[r2SCAN+rVV10] tetragonal KN3: energy of formation = -0.25 eV per atom [observed: formation enthalpy = -1.4 kJ/mol, or -0.00363 eV/atom (298 K)]
[optB88-vdW] half-Heusler PtSnTi: energy of formation = -0.83 eV per atom
[PBE+D3] monteponite (CdO): volume = 13.2 Å³ per atom [observed: volume = 12.94 Å³/atom (diffraction)]
[r2SCAN+D3] cubic Na2O4W: lattice constant a = 9.035 Å [observed: a = 9.13 Å (298 K, time-of-flight neutron powder diffraction)]